First-principles data

formula  symmetry  functional  result  measured
Ag2HfSe3  C2/m  hybrid DFT (HSE06)  calculated direct gap Eg,dir 1.644 eV  -
YCuS2  P3m1  SevenNet-l3i5 (machine-learned potential)  atomic volume 20.4 Å³/atom  YCuS2 (Pnma): volume 21.06 Å³/atom (diffraction)